Calculated properties

calcium zinc oxysulfide (CaZnOS) in Pca2_1, orthorhombic by r2SCAN+SOC => r2SCAN band gap with spin-orbit coupling 2.84 eV [measured: CaZnOS (P63mc): optical gap 4.5 eV (the peak of the host exciton's band, not its onset, at 10 K, by luminescence excitation spectroscopy, on a powder)]